Computed values

CdBe2Se2Te in Cmc21 by DFT-PBEsol → theoretical band gap 1.63 eV
Rb2KInBr4 in P2/m, +2% uniaxial strain along [001] by DFT-r2SCAN → energy relative to the unstrained cell 0.624 meV/atom, uniaxial stress, positive in tension 0.264 GPa
potassium aluminum indium telluride (K2AlInTe4) in I-42m by DFT-HSE06 → elastic Debye temperature 159.2 K
Ga4InP3Sb2 in R3m, biaxial ε∥ = -1.5%, (0001) plane by r2SCAN+D3(BJ)-ATM → energy relative to the unstrained cell 5.316 meV/atom, mean in-plane stress, positive in tension -2.384 GPa
Zr3SiO in Cmcm by OFR2 → volume 16.2 Å³ per atom
L12 Rh3Ta by sX-LDA → theoretical band gap 0.00 eV
intermetallic ScTi7 in P-6m2 by DFT-PBEsol → bulk modulus 108 GPa
Na2CsNbO4 in I-42m by DFT-HSE06 → lowest optical phonon at the zone centre (negative if imaginary) 91.40 cm⁻¹
FePdOTe in P4/nmm, 4.5 GPa by DFT-r2SCAN (remark: doubtful: this method may have relaxed the cell to another structure than the given one) → density of states within about 0.2 eV of the Fermi level 0.457 states/eV per atom, spin polarisation near the Fermi level -30.36 %, largest spin moment on one atom 3.803 μB
NbZrCSi in P-3m1, with the lattice vectors of ZrNbCGe by DFT-r2SCAN → mean distance to the nearest neighbour 2.386 Å, mean distance from the Si site to its 6 nearest neighbours 2.787 Å
CsNaAsH in P3m1 by AK13 → mean electronic relative permittivity 3.409, long-wavelength refractive index (mean over directions) 1.847
Sn4SiGe5 in R3m, at 2 GPa by DFT-PBEsol → lowest optical phonon at the zone centre (negative if imaginary) 25.89 cm⁻¹
potassium lithium fluoride (K2LiF3) in C2/c by DFT-HSE06 (remark: doubtful) → hole mass (harmonic mean over directions) 2.547 m_e
CdPb2S2Se in Cm, biaxial ε∥ = +2%, (001) plane by SCAN → theoretical band gap 1.04 eV
Mo3ZrS5Te3 in P3m1 by HSE06+D3(BJ) → net moment 0.07 μB per atom
δ′-Ti2N in I41/amd, -1% biaxial strain in the (100) plane by DFT-r2SCAN → density of states within about 0.2 eV of the Fermi level 0.427 states/eV per atom, energy relative to the unstrained cell 3.044 meV/atom, mean in-plane stress, positive in tension -3.943 GPa
WC-type tantalum(IV) carbide by PET-OMat-S (machine-learned potential) → lowest optical phonon at the zone centre (negative if imaginary) 413.7 cm⁻¹
3R-WS2 in R3m, +4.5% shear strain between [1-100] and [11-20] by PET-OMAD-S+D3(BJ) (machine-learned potential) (remark: without LO-TO splitting) → top optical phonon 435 cm⁻¹ [experiment: unstrained WS2 (P63/mmc): highest zone-centre phonon = 438.3 cm⁻¹ (powder, 300 K, infrared reflectance)]
silicon(IV) oxide in Ibam, 6 GPa by PBEsol+D3(BJ) (remark: without LO-TO splitting) → top optical phonon 1042 cm⁻¹ [experiment: SiO2 (rutile (stishovite), P42/mnm) at ambient pressure: highest zone-centre phonon = 967 cm⁻¹ (Raman scattering)]
Pt2Zr2Se7Te in P3m1 by rVV10 → elastic constant C33 40.58 GPa, elastic constant C44 15.39 GPa, Poisson's ratio (Hill average) 0.261
Lu3K3Se2S4 in C2/m by mBEEF → volume 26.1 Å³ per atom
Nb3TaC2P2 in P3m1 by DFT-r2SCAN → density of states within about 0.2 eV of the Fermi level 0.325 states/eV per atom
intermetallic NbIr5Al4 in P4/mmm by DFT-HSE06 → energy of formation -1.10 eV per atom
RuFeCaBa3O9 in P3m1 by DFT-PBEsol (remark: doubtful) → volume 13.2 Å³ per atom
KCuS in P-6m2 by PET-OMat-S (machine-learned potential) → lowest optical phonon at the zone centre (negative if imaginary) 113.1 cm⁻¹
intermetallic MgSr2Zn in Fm-3m by MS0 → energy of formation -0.04 eV per atom
ditungsten nitride in P63/mmc by DFT-PBEsol → lowest optical phonon at the zone centre (negative if imaginary) 44.19 cm⁻¹
platinum aluminum silicide (PtAl4Si) in R-3m by SCAN (remark: doubtful: it includes the strain energy of another functional's geometry) → energy of formation -0.58 eV per atom
intermetallic CoPd3 in P4/mmm, biaxial ε∥ = +1%, (001) plane by MEAM (force field) (remark: without LO-TO splitting) → top optical phonon 300 cm⁻¹
NiCuC4N4 in Cmcm by HSE06+D3(BJ) → largest spin moment on one atom 0.737 μB
Ta2IrAl3 in P63/mmc by r2SCAN+rVV10 → volume 15.2 Å³ per atom
ZrAg2 in I4/mmm, on the lattice of YAg2 by optB88-vdW → lowest optical phonon at the zone centre (negative if imaginary) 94.04 cm⁻¹